Simulation summary

At the HSE06 with spin-orbit coupling level, tetragonal Bi<sub>2</sub>O<sub>2</sub>Te (No. 139) shows a HSE06 energy gap without minus with spin-orbit interaction of 0.25 eV.
At the r2SCAN+U level, tetragonal SrV<sub>5</sub>As<sub>4</sub>O<sub>17</sub> (No. 75) shows a mean atomic volume of 14.1 Å3/atom.
According to r2SCAN+rVV10, tetragonal K<sub>2</sub>HgTiTe<sub>4</sub> (No. 121) has a shear modulus of 13 GPa and a Young's modulus of elasticity of 33 GPa.
According to optB86b-vdW, trigonal GeS (No. 159) has a D<sub>calc</sub> of 3.89 g/cm³ and an energy relative to competing phases of 40 meV atom⁻¹. As measured, GeS (amorphous) has a density of 3.31 g/cm³.
According to r2SCAN, from the Fermi surface, Ti3W2NiCu3 (I4mm) has an average plasma frequency of 3.64 eV.
According to r2SCAN meta-GGA, Tl2Zr6N5 (P-3m1) has an E<sub>f</sub> of -1.40 eV atom⁻¹.
At the the study of a defect (r2SCAN+rVV10, along one configuration coordinate) level, carbon on the nitrogen site in orthorhombic N<sub>2</sub>O (No. 62) shows a defect electron-phonon coupling strength (Huang-Rhys S) of 1.6 and an acceptor-related photoluminescence bandwidth (room temperature) of 0.49 eV.
At the DFT (PBEsol) level, beryl-type Be<sub>3</sub>Sc<sub>2</sub>Si<sub>6</sub>O<sub>18</sub> (remark: with most of the surface rearranged) shows a Wulff-averaged surface energy of 1.54 J/m^2, a Wulff area fraction of the main facet family of 42 %, an equilibrium crystal shape (ECS) flatness of 1, a Wulff shape elongation of 1.08 and an energy of formation of a 5 nm nanocrystal of -2.838 eV atom⁻¹.
At the r2SCAN meta-GGA level, GeAs (C2/m) shows a calculated min. direct gap of 1.58 eV. In the lab, GeAs (monoclinic layered, C2/m) shows a band gap of 0.8 eV (single crystal, 77 K, scanning tunnelling spectroscopy).
According to r2SCAN meta-GGA, tetragonal Fe<sub>3</sub>Pt (No. 123) has a mean atomic volume of 12.9 Å3/atom. In the lab, Fe3Pt (Pm-3m) shows a volume of 12.97 Å³/atom (diffraction).
At the r2SCAN+D4 level, a rhombohedral WOS(11-20) slab (No. 160) shows a valence band maximum below the vacuum level of 4.86 eV.
According to r2SCAN meta-GGA, Ba2Pd6Si (Immm) has a D<sub>calc</sub> of 8.78 g/cm³, an atomization energy per atom of 4.31 eV atom⁻¹ and a density of states at the Fermi level of 0.257 per eV per atom.
At the r2SCAN+U level, triclinic CuTiO<sub>3</sub> (No. 2) shows a calculated min. direct gap of 2.13 eV.
According to r2SCAN meta-GGA, monoclinic Cd<sub>5</sub>ZnO<sub>6</sub> (No. 12) has a D<sub>calc</sub> of 8.02 g/cm³, an energy relative to competing phases of 43 meV atom⁻¹ and an atomization energy per atom of 3.27 eV atom⁻¹.
At the HSE06+D3 level, triclinic Ge<sub>2</sub>As<sub>2</sub>S<sub>6</sub>ClF (No. 2) shows a calculated bandgap energy of 2.88 eV.
According to r2SCAN+rVV10, the (0001) surface of LaHI2 (P63/mmc) has a specific surface energy of 0.11 J/m^2.
According to r2SCAN meta-GGA, rhombohedral ScAlF<sub>6</sub> (No. 148) has a mean atomic volume of 12.9 Å3/atom.
According to r2SCAN meta-GGA, triclinic BaSr<sub>2</sub>(O<sub>2</sub>)<sub>3</sub> (No. 2) has a D<sub>calc</sub> of 5.00 g/cm³, an energy relative to competing phases of 10 meV atom⁻¹ and an atomization energy per atom of 4.60 eV atom⁻¹.
At the r2SCAN+rVV10 level, CsTaWN4 (I-4) shows a mean atomic volume of 23.2 Å3/atom.
At the r2SCANh level, B₁₆Cu₁₅PSe₃₁Zn (P1) shows an E<sub>f</sub> of -0.23 eV atom⁻¹.
According to r2SCAN meta-GGA, orthorhombic Zr<sub>4</sub>N (No. 64) has an E<sub>f</sub> of -0.83 eV atom⁻¹.
According to r2SCAN+rVV10, triclinic V<sub>2</sub>SiTe<sub>4</sub> (No. 2) has a calculated bandgap energy of 0.87 eV.
At the r2SCAN meta-GGA level, trigonal Sr<sub>3</sub>HfTiGeO<sub>9</sub> (No. 156) shows a shear modulus of 115 GPa and a Young's modulus of elasticity of 286 GPa.
According to r2SCAN meta-GGA, CaYAlO4 (I4mm) has a mean atomic volume of 11.2 Å3/atom.